How well do first-principles methods describe LiC5H3O4N2·H2O (P1)?

Volume: calculated: HSE06 10.76 Å³/atom; r2SCAN+rVV10 9.12 Å³/atom; HSE06+D3 9.49 Å³/atom; r2SCAN 9.65 Å³/atom | experiment: 9.52 Å³/atom (110 K, diffraction)